First-principles data

crystal & symmetry & case & method & atomic volume [Å^3/atom] & experimental value \\
\hline
SnSi3 & P2/m & - & WC & 23.2 & - \\
KIrS$_2$ (potassium iridium sulfide) & R3m & - & PET-OMAD-S+D3(BJ) (machine-learned potential) & 18.9 & - \\
Sr$_3$PdAs$_4$ (strontium palladium arsenide) & Immm & +2.4% biaxial strain in the (001) plane & SOGGA & 26.9 & - \\
CaAu$_2$F$_8$ (calcium gold fluoride) & C2/m & - & rVV10 & 15.8 & - \\
MgZn$_5$O$_6$ (magnesium zinc oxide) & P$\bar{3}$m1 & at 3 GPa & rigid-ion Morse (force field) & 9.0 & - \\
CuAu-I-type MnPt & - & - & rMS-RPBEl & 14.5 & volume = 14.66 Å³/atom (diffraction) \\
Ba-Sr compound BaSr & P$\bar{6}$m2 & - & HSE06 & 62.7 & - \\
Cs2RbInF4 & P2/m & - & HSE06 & 25.1 & - \\
AlWN$_3$ (aluminum tungsten nitride) & P2$_1$/m & - & r2SCAN & 13.0 & - \\
Y-Ag-Cu-In compound YAgCuIn & F$\bar{4}$3m & - & SCAN & 19.2 & - \\
SrMgZnGa2 & I-4m2 & at 1 GPa & PET-OMat-S (machine-learned potential) & 22.1 & - \\
V-Pd-Pt compound VPd$_2$Pt & P4/mmm & - & r2SCAN & 14.6 & - \\